First-principles data

formula & symmetry & case & functional & remark & result & experimental value \\
\hline
C & Fd-3m & (110) surface, 8.8 Å film, hydrogen-capped & vdW-DF-cx & doubtful & computed minimum vertical band gap 3.126 eV & bulk C (diamond, Fd-3m): smallest direct gap = 7.12 eV (natural diamond, onset of direct absorption, optical absorption) \\
nickel monosilicide (NiSi) & No. 59 & - & DFT (PBE) & - & average volume per atom 11.7 A^3/atom & NiSi (Pnma): volume = 12.15 Å³/atom (diffraction) \\
trihafnium tetranitride (Hf$_{3}$N$_{4}$) & No. 220 & neutral nitrogen-site vacancy (V$_\text{N}$), 28-atom cell, N-rich & DFT (r2SCAN) & doubtful & E$_{form}$ 5.03 eV & - \\
NbTaB$_{2}$ & No. 38 & - & SevenNet-l3i5 (machine-learned potential) & - & average volume per atom 11.5 A^3/atom & - \\
beta-tritin tetranitride (0001) surface & - & 5.2 Å film & DFT (PBE) & - & average nearest-neighbor distance ⟨d$_{NN}$⟩ 2.030 Å; height difference between the highest and lowest nuclei in the film 4.707 Å; minimum distance between any two atoms 1.963 Å & - \\
MoWO$_{6}$ & No. 103 & substitutional tantalum on the molybdenum site (Ta$_\text{Mo}$), 1 in 4 & PBE+U & doubtful: the cells may differ in a second way, such as a distortion that only some of them made, so their differences needn't come from the stated change & computed largest gap near E$_{F}$ 0.433 eV & - \\
tantalum(III) nitride (TaN) & - & (11$\bar{2}$0)-oriented film, about 7 Å thick, with V for the outermost Ta & RPBE & - & E$_{vac}$ − E$_{F}$ 3.85 eV & - \\
M'-yttrium orthotantalate & No. 13 & substitutional fluorine on the oxygen site (F$_\text{O}$) (4-fold site), 1 in 16 & DFT (r2SCAN) & doubtful: it includes the strain energy of another functional's geometry & substitution energy E$_{sub}$ 1.51 eV & - \\
MoNbAs$_{2}$ (11$\bar{2}$0) surface & No. 187 & 9.5 Å film & DFT (PBEsol) & - & specific surface energy 1.43 J m-2 & - \\
YLuF6 & P2/m & neutral Y vacancy, 32-atom cell, from the pure elements & DFT (PBEsol) & - & E$_{form}$ 19.12 eV & - \\
Ir$_{3}$Li (1 0 0) surface & No. 44 & 5.3 Å film & PET-OMat-S (machine-learned potential) & - & specific surface energy 2.58 J m-2 & - \\
NbZr$_{2}$HfN$_{4}$ & No. 187 & - & MACE-MPA-0 (machine-learned potential) & - & average volume per atom 11.6 A^3/atom & - \\
niobium(IV) selenide (NbSe$_{2}$) & No. 194 & 2D form, 3 layers & DFT (PBEsol) & - & E$_{vac}$ − E$_{F}$ 5.62 eV & NbSe2 (P63/mmc): work function = 5.9 eV \\
MgCd2S3 & Imm2 & - & DFT (PBEsol) & - & average volume per atom 24.0 A^3/atom & - \\
Hf$_{4}$CN$_{3}$ & No. 139 & substitutional boron on the nitrogen site (B$_\text{N}$) (site 2 of 2), 6.67% B & WC & - & near-Fermi-level density of states (DOS, window half-width ≈ 0.4 eV) 0.233 states/eV per atom & - \\
β-copper monoiodide (10$\bar{1}$0) surface & No. 186 & 7.3 Å film & DFT (PBEsol) & - & computed band gap 1.59 eV & bulk CuI (F-43m): band gap = 2.95 eV (298 K) \\
platinum disulphide (PtS$_{2}$) & No. 164 & 2D form, 4 layers & MS2 & - & conduction-band effective mass 0.38 mₑ & - \\
Sn$_{2}$SSe & - & 2D form & DFT (PBEsol) & - & ionization energy 4.33 eV & - \\
L10 FeNi & - & substitutional chromium on the iron site (Cr$_\text{Fe}$), 12.5% Cr & DFT (PBEsol) & doubtful & near-Fermi-level density of states (DOS, window half-width ≈ 0.4 eV) 0.859 states/eV per atom; spin polarization near the Fermi level -33.03 %; total magnetization of the cell 19.72 μB; largest on-site spin moment 2.601 μB & - \\
HfFeSe & F-43m & (110) surface, 8.1 Å film & PET-OMAD-S (machine-learned potential) & - & specific surface energy 1.33 J m-2 & - \\
zirconium(IV) oxide (ZrO$_{2}$) & - & (100)-oriented film, about 8 Å thick, with S for the outermost O & DFT (PBEsol) & - & ionization energy 6.57 eV & - \\
sodium hexafluoroarsenate(V) (NaAsF$_{6}$) & No. 225 & (0 0 1) surface, 12.1 Å film & PBEsol+D3 & - & ionization energy 9.50 eV & - \\
PbSiC$_{2}$ (11$\bar{2}$0) surface & No. 160 & 6.8 Å film & HSE06@PBE & doubtful: the step to a band edge, which was taken from another method's bands, may not hold here & EA 3.57 eV & - \\
PtHfSi & No. 62 & neutral silicon-site vacancy (V$_\text{Si}$), 24-atom cell & HSEsol & - & computed HOMO-LUMO energy gap ΔE$_{HL}$ 0.059 eV & - \\